Simulation summary

Calculations on Ba6Mg5Ag (Cmmm, No. 65) with DFT-r2SCAN yield an energy of formation of -0.1 eV per atom.

Calculations on Na2Sb2Se3S (Pm, No. 6) with LAK (remark: doubtful: it includes the strain energy of another functional's geometry) yield an energy of formation of -0.7 eV per atom.

Calculations on Pb4SnSe5 (C2/m, No. 12) with MACE-MPA-0 (machine-learned potential) yield an energy of formation of -0.5 eV per atom.

Calculations on SrMgZnGe2 (I-4m2, No. 119) with DFT (LDA) (remark: doubtful: it includes the strain energy of another functional's geometry) yield an energy of formation of -0.5 eV per atom.

Calculations on a nanosheet of TiMn2S6 (C2/m, No. 12) (1L nanosheet) with rVV10 yield an energy of formation of -0.9 eV per atom.

With DFT-r2SCAN, we obtain for K2B4BiPO12 (P-1) an energy of formation of -2.1 eV per atom.

With BLYP, we obtain for Fe5Co4Ni (P4/m) (remark: doubtful: it includes the strain energy of another functional's geometry) an energy of formation of 0.0 eV per atom.

With rVV10, we obtain for Mn2CoS2O4 (Cm, No. 8) an energy of formation of -1.2 eV per atom.

With DFT-HSE06, we obtain for Y3ZnGa3Ge2 (P-62m) (remark: doubtful: it includes the strain energy of another functional's geometry) an energy of formation of -0.7 eV per atom.

Calculations on HfTaGe (I4/mmm, No. 139) with r2SCAN+D3(BJ)-ATM yield an energy of formation of -0.6 eV per atom.

With TPSS, we obtain for RuOs3Te4Se4 (C2/m) (remark: doubtful: it includes the strain energy of another functional's geometry) an energy of formation of -0.1 eV per atom.

Calculations on Mn3Cr3Fe5Si5 (R3m, No. 160) with DFT-r2SCAN (remark: doubtful) yield an energy of formation of -0.2 eV per atom.

Calculations on ordered V2Al2.5Ga0.5 (P-1, No. 2) with DFT-PBEsol yield an energy of formation of -0.2 eV per atom.

With DFT-r2SCAN, we obtain for Ru6Pt (R-3m, No. 166) an energy of formation of 0.1 eV per atom.

With DFT (LDA), we obtain for BaSrSbI (R3m) an energy of formation of -1.7 eV per atom.

Calculations on La2Pd2AlGa3Ge2 (C2) with mBEEF (remark: doubtful: it includes the strain energy of another functional's geometry) yield an energy of formation of -0.8 eV per atom.

Calculations on FeAsO4 (Pmn21, No. 31) with DFT-PBEsol (remark: not the ground state) yield an energy of formation of -1.1 eV per atom. In experiments on FeAsO4 (P21/c), the formation enthalpy is -899 kJ/mol (298.15 K, calorimetry).

With DFT-PBEsol, we obtain for LiOsF6 (R-3) an energy of formation of -2.1 eV per atom.

With SOGGA, we obtain for Ti2Rh3Cu (P-3m1, No. 164) (remark: doubtful: it includes the strain energy of another functional's geometry) an energy of formation of -0.6 eV per atom.

Calculations on Y2Cu2Ga (Immm, No. 71) with DFT (LDA) (remark: doubtful: it includes the strain energy of another functional's geometry) yield an energy of formation of -0.4 eV per atom.

With DFT-PBEsol, we obtain for BeCu2I4 (I-42m, No. 121) an energy of formation of -0.5 eV per atom.

Calculations on Pd8Ag5Au (C2/m, No. 12) with PET-OMAD-S (machine-learned potential) yield an energy of formation of 0.0 eV per atom.

Calculations on orthorhombic SrSnO3 (Pnma, No. 62) with DFT-r2SCAN yield an energy of formation of -2.5 eV per atom.

Calculations on Na5CuN2 (I4/mmm, No. 139) with vdW-DF-cx (remark: doubtful: it includes the strain energy of another functional's geometry) yield an energy of formation of 0.1 eV per atom.

With DFT (LDA), we obtain for Y4BiP3S4 (I-42m, No. 121) (remark: doubtful: it includes the strain energy of another functional's geometry) an energy of formation of -1.6 eV per atom.

Calculations on Cs2CaCl4 (I4/mmm, No. 139) with DFT-PBEsol yield an energy of formation of -2.3 eV per atom.

With MS-PBEl, we obtain for Nb6Mo5Ru (Immm, No. 71) (remark: doubtful: it includes the strain energy of another functional's geometry) an energy of formation of -0.2 eV per atom.

With DFT-r2SCAN, we obtain for In4Nb2VPO16 (Imm2) an energy of formation of -2.3 eV per atom.

With PET-OMAD-S+D3(BJ) (machine-learned potential), we obtain for Tl3Ga3Se4Te2 (Cm) an energy of formation of -0.2 eV per atom.

Calculations on SrRhPdP2 (I-4m2, No. 119) with DFT-r2SCAN yield an energy of formation of -0.9 eV per atom.

With r2SCAN+rVV10, we obtain for a sheet of WMoS3Te (Pm) (1 layer) (remark: doubtful: it includes the strain energy of another functional's geometry) an energy of formation of -0.7 eV per atom.

With DFT-r2SCAN, we obtain for Lu4C3 (I-43d, No. 220) an energy of formation of -0.6 eV per atom.